Task: estimate the PBEsol result for Sb4MnSe8 (R-3m).
Answer: density of states within about 0.4 eV of the Fermi level 0.394 states/eV per atom, spin polarisation near the Fermi level 12.16 % and largest spin moment on one atom 3.695 μB

Q: What does LDA give for fcc nickel?
A: The density of states within about 0.2 eV of the Fermi level is 1.759 states/eV per atom, the mean Fermi velocity is 2.722 10⁵ m/s, the spin polarisation near the Fermi level is -79.04 % and the largest spin moment on one atom is 0.603 μB.
As measured, it has an ordered moment of 0.62 μB (for Ni, neutron scattering).

Task: estimate the SevenNet-l3i5 (machine-learned potential) result for Mg6TiSe8 (Fm-3m) (remark: without LO-TO splitting).
Answer: highest zone-center phonon 292 cm-1

Q: What does r²SCAN+D3(BJ)-ATM give for Mg2Sc6O (Fm-3m)?
A: The formation energy is -0.73 eV/atom.